Simulation summary

HCl [I4mm], at 2 GPa / HSE06@PBE / calculated smallest direct gap: 6.757 eV
TaNb5Co10C4 [P4/m] / PBE / volume: 11.6 Å³/atom
ScNbO4 [Pmn2_1], under uniaxial strain of -3% in the [001] direction / PBE / calculated smallest direct gap: 2.468 eV; vs measured: unstrained ScNbO4 (monoclinic wolframite-type, P2/c): band gap = 4.8 eV (powder, UV-vis diffuse reflectance)
V2SSe3 [P3m1], +2% equibiaxial strain in (0001) / PBE / density of states within about 0.2 eV of the Fermi level: 0.385 states/eV per atom / spin polarisation near the Fermi level: -44.37 % / largest spin moment on one atom: 0.829 μB
KCu2VSe4 [Ama2], under biaxial strain of -3% in the (100) plane, other dimensions fixed / MACE-MPA-0 (machine-learned potential) / energy relative to the unstrained cell: 8.391 meV/atom / mean in-plane stress, positive in tension: -1.863 GPa
Si3As4 [P-43m] / PBE0 / calculated smallest direct gap: 1.718 eV
GeSiO4 [Pmn2_1], under +4.5% shear between [001] and [100] / CHGNet 0.3.0 (machine-learned potential) (remark: without LO-TO splitting) / highest zone-center phonon frequency: 860 cm-1
KYHf2O6 [I-42m] / AM05 / mean electron effective mass: 1.28 m_e
Ba2ZrPbO6 [P4/mmm] / r²SCAN / mean electron effective mass: 0.22 m_e
Sr2RuTaO6 [P4/mmm] / PBEsol (remark: doubtful) / spin polarisation near the Fermi level: -31.39 %
ScInN2 [R-3m] / PBE / elastic Debye temperature: 570.7 K
Co2P [Pnma] / PBEsol / volume: 10.2 Å³/atom; vs measured: volume = 10.92 Å³/atom (diffraction)
wurtzite MgTe, under biaxial strain of +4.5% in the (10-10) plane, other dimensions fixed / PBEsol / lowest optical phonon at the zone centre (negative if imaginary): 42.47 cm⁻¹ / mean electronic relative permittivity: 5.591
Co2PtAl4 [Cm] / r²SCAN / density: 7.621 g/cm³ / mean distance to the nearest neighbour: 2.483 Å / lattice constant a: 8.937 Å / lattice constant b: 3.174 Å / lattice constant c: 6.484 Å / β of the conventional cell: 94.28 °
PbHgI4 [P3m1] / PBE+D3(BJ) / volume: 38.8 Å³/atom
GeSi2O6 [C222], -1% equibiaxial strain in (001) / PBEsol / mean electron effective mass: 0.66 m_e
NbWCN [Fdd2] / SevenNet-l3i5 (machine-learned potential) / volume: 10.9 Å³/atom
2H-SiC [P63mc] / PBE (remark: without LO-TO splitting) / highest zone-center phonon frequency: 815 cm-1; vs measured: SiC (3-layer polytype, F-43m): highest zone-centre phonon = 795 cm⁻¹ (Raman)
β-H2CoO2, under biaxial strain of -1.5% in the (0001) plane, other dimensions fixed / r²SCAN / spin polarisation near the Fermi level: -100 % / largest spin moment on one atom: 2.702 μB
SnHgSeTe [Pmm2], under uniaxial strain of -3% in the [001] direction / r²SCAN / lattice constant a: 4.471 Å / lattice constant b: 5.795 Å / lattice constant c: 4.424 Å / density: 7.619 g/cm³ / mean distance to the nearest neighbour: 2.851 Å / shortest distance from Sn to its first shell of neighbours: 2.898 Å
MoPd2NiGe2 [P-4m2] / MACE-MPA-0 (machine-learned potential) / volume: 15.0 Å³/atom
Cd2ZnTe3 [P3m1], -1.2% equibiaxial strain in (0001) / PBE / energy relative to the unstrained cell: 2.444 meV/atom / mean in-plane stress, positive in tension: -0.863 GPa
CsTlTiH6 [P3m1] / PBE / bulk modulus: 12 GPa
MoN [P6_3/mmc], -1% equibiaxial strain in (0001) / revPBE / volume: 10.0 Å³/atom; vs measured: unstrained MoN (P63mc): volume = 10.01 Å³/atom (diffraction)